Simulation summary

C34H20F4O2 (P-1) (at 3 GPa) was studied in HISS, where its theoretical band gap equals 1.7 eV. Within DFT-r2SCAN, AlCu6La2 (No. 164) is found to have a cell length a of 5.526 Å, a length of lattice vector c of 5.924 Å, a ρ of 7.272 g/cc and a mean NN distance of 2.619 Å. Within r2SCAN+D3(BJ), CH4N2S (P21/c) is found to have a m_e* of 1.06 m₀. Within DFT-HSE06, SnBa2I6 (No. 166) is found to have a theoretical minimum direct band gap of 2.775 eV. Within PET-MAD-S 1.6 (machine-learned potential), Hg3Zn3Se5Te (No. 12) is found to have a min. optical phonon freq. at Γ (imag. as negative) of -104.0 cm^-1. Within DFT-r2SCAN, Bi2GeO5 (Cmc21) (-2% biaxial strain in the (100) plane) is found to have a first-shell O bond distance (max.) of 2.802 Å and a strain along the (100) plane normal of 1.476 %. SnIrTe (No. 14) was studied in DFT-PBEsol, where its orientationally averaged effective hole mass (harmonic average) equals 0.270 m₀ and its median energy of optical transitions equals 2.781 eV. Within MACE-MPA-0 (machine-learned potential), Hf2TiWAlN5 (No. 44) is found to have an atomic volume of 11 Å3/atom. Within DFT-PBEsol, PtBr2 (No. 205) is found to have a ρ of 9.001 g/cc, a mean NN distance of 2.615 Å, a cell length a of 6.398 Å and an average distance from the Pt site to its 6 nearest neighbors of 2.615 Å. Experiment gives PtBr2 (phase not stated) a density of 6.65 g/cm³ (298 K). Within DFT-r2SCAN, FeTi2F9 (No. 164) is found to have an electronic density of states near the Fermi level (within about 0.4 eV) of 0.502 states/eV per atom, a near-E_F spin polarization of 1.41 % and a maximum spin magnetic moment on a single atom of 3.741 μ_B. Within PET-OMat-S (machine-learned potential), Ag4S3 (No. 141) is found to have an atomic volume of 25 Å3/atom. Within DFT-HSE06, AlCoNbLi (No. 216) is found to have a theoretical band gap of 1.0 eV. TaCu (R-3m) was studied in PET-MAD-S 1.6 (machine-learned potential) (remark: without LO-TO splitting), where its top zone-centre optical mode equals 210 cm^-1. Within r2SCAN+rVV10, Zn2NiMn (No. 139) (external pressure of 3 GPa) is found to have an atomic volume of 12 Å3/atom. Within DFT-PBEsol, Pb2SiGe2 (Cm) (+2% uniaxial strain along [100], other dimensions held) is found to have an elastic strain energy of 2.936 meV/atom and a longitudinal stress in uniaxial tension (+) or compression (−) of 1.674 GPa. Sc4IrCu3 (P4/mmm) was studied in DFT-HSE06, where its B_0 equals 105 GPa. Within PET-MAD-S 1.6 (machine-learned potential), Cd4Hg2S3Se3 (No. 156) ((0001) biaxial strain, ε = -0.8%) is found to have an atomic volume of 27 Å3/atom. ordered Ca2NBr0.5I0.5 (No. 166) was studied in MGGAC (remark: doubtful), where its orientationally averaged effective hole mass (harmonic average) equals 1.147 m₀. Within DFT-HSE06, Ge2Sb2Se5 (Cm) (+1% uniaxial strain along [100]) (remark: doubtful: the cells may differ in a second way, such as a distortion that only some of them made, so their differences needn't come from the stated change) is found to have a theoretical minimum direct band gap of 0.315 eV. Al3S2 (No. 166) was studied in MACE-MPA-0 (machine-learned potential), where its min. optical phonon freq. at Γ (imag. as negative) equals 92.90 cm^-1. Sr3N2 (C2/m) was studied in DFT-PBEsol, where its orientationally averaged effective hole mass (harmonic average) equals 1.395 m₀. Within rigid-ion Morse (force field), rutile SnO2 (No. 136) ([110] axis strained uniaxially by +0.8%) is found to have an atomic volume of 12 Å3/atom. As measured, unstrained SnO2 (P42/mnm) has a volume of 11.92 Å³/atom (diffraction). Within mBEEF, ZnMoO2 (No. 166) (remark: doubtful: it includes the strain energy of another functional's geometry) is found to have a formation energy of -1.3 eV per atom. In3Cu4Au (No. 156) was studied in AM05 (remark: doubtful: it includes the strain energy of another functional's geometry), where its formation energy equals 0.2 eV per atom. Within r2SCAN+rVV10, In5PtHf (No. 123) is found to have an electronic density of states near the Fermi level (within about 0.2 eV) of 0.388 states/eV per atom. BiNb2S6 (No. 12) ((001) biaxial strain, ε = -1%) was studied in DFT-r2SCAN, where its theoretical band gap equals 0.0 eV. SnZr4S10 (No. 12) was studied in r2SCAN+D3(BJ), where its ρ equals 3.895 g/cc, its mean NN distance equals 2.545 Å, its cell length a equals 13.32 Å, its unit-cell parameter b equals 3.664 Å, its length of lattice vector c equals 14.08 Å and its conventional unit cell angle β equals 93.49 degrees. Within DFT-HSE06, Al2CuO4 spinel ([111] axis strained uniaxially by +1%) is found to have a net magnetization of 0.1 μB per atom. Within rMGGAC, ordered Mg0.25Hg0.75S0.25Te0.75 (No. 160) is found to have an orientationally averaged effective hole mass (harmonic average) of 0.179 m₀. Within DSH, PbCd4Se5 (Imm2) is found to have a theoretical minimum direct band gap of 2.510 eV. Within DFT-PBEsol, Sr3PbO4 (Pm-3m) is found to have a ρ of 6.524 g/cc, a mean NN distance of 2.571 Å, a cell length a of 5.142 Å and an average distance from the Pb site to its 6 nearest neighbors of 2.571 Å. Within rev-vdW-DF2, Sn3Nb2SSe9 (No. 156) (biaxially strained by +4.5% in the (0001) plane, cell otherwise fixed) is found to have an electronic density of states near the Fermi level (within about 0.4 eV) of 0.398 states/eV per atom, an elastic strain energy of 39.08 meV/atom and a mean in-plane stress σ_∥ (positive = tensile) of 5.269 GPa.